Crystal, Space group, System, Theory, Remark, Result, expt.
Sn2AlCuP4, I-4, -, "a learned potential, on a structure that the potential relaxed and DFT didn't", -, "equilibrium volume V0 from ML force field relaxation only (no DFT relaxation) 21.70 Å³/atom; MLIP formation energy (MLIP-relaxed structure, no DFT relaxation) -0.267 eV per atom; MLP-predicted formation energy with respect to competing phases for a structure relaxed by the MLP only, without DFT 3 meV per atom", -
CoO2H, R3m, -, r2SCAN+rVV10, -, polar well depth 2.3 meV per atom; energy barrier for polarization reversal 2.3 meV per atom, -
double perovskite NbScCa2O6, -, -, r2SCAN, -, mass density 4.28 g cm⁻³; decomposition energy (negative if stable) -25 meV per atom; cohesive energy Ec 6.59 eV per atom, -
UBaO2F4, P-1, -, r2SCAN, -, calculated Kane parameter Ep for the transition across the lowest direct bandgap 0.00 eV, -
KYTe2O6, P21/c, temperature: 300, "Boltzmann equation in PET-MAD, on a structure that the potential relaxed and DFT didn't", -, "average κL at 300 K (MLIP, BTE) 1.25 W/m-K; κL along the highest-κL direction (BTE, MLIP, 300 K) 1.59 W/m-K; Boltzmann-transport lattice thermal conductivity κl along the poorest-conducting direction at 300 K from a machine-learned force field 1.03 W/m-K; max-to-min anisotropy ratio of the phonon thermal conductivity at 300 K from BTE calculations with a machine-learned force field 1.54; average isotopically pure lattice thermal conductivity at 300 K (BTE, machine-learning potential) 1.25 W/m-K; mean relative phonon linewidth at 300 K (BTE, machine-learning potential) 4.3 %", -
CdZnSe2, R3m, start: r²SCAN, G₀W₀@r2SCAN, -, "lowest direct r2SCAN+G0W0 bandgap 2.01 eV; Eg,dir − Eg (G0W0 on r2SCAN) 0.00 eV", "CdZnSe2 (alloy, F-43m): band gap = 2.1 eV (experimental value quoted from Adachi's 2009 compilation)"
Cr3O5, C2/c, -, r2SCAN+U, -, V/N 9.9 Å³/atom, -
OsZnK2O6, Fm-3m, -, r2SCAN, -, static εr 24.2, -
Sn3CaRb2O8, R-3m, -, r2SCAN, -, static εr 8.1, -
GaTeCl, Cmc21, -, derived from perturbation theory for the dielectric response (r2SCAN), -, in-plane birefringence 0.206, -
Cs2ZrSeCl4, P4mm, -, r2SCAN, -, mass density 3.27 g cm⁻³; cohesive energy Ec 3.99 eV per atom, -
Cd2SeBr2, P-3m1, -, HSE06+D3, -, V/N 25.6 Å³/atom, -
Ho2SeS2, Immm, -, HSE06, 4f levels left out, calculated VBM–CBM gap 2.59 eV, -
BrF3, Cmc21, -, HSE06, -, calculated VBM–CBM gap 4.12 eV, -
RbVTeO6, Ima2, -, r2SCAN+rVV10, -, static εr 25.7, -
LaBi2O4Br, P4/mmm, -, r2SCAN, -, mass density 7.84 g cm⁻³; decomposition energy (negative if stable) -64 meV per atom; cohesive energy Ec 4.77 eV per atom, -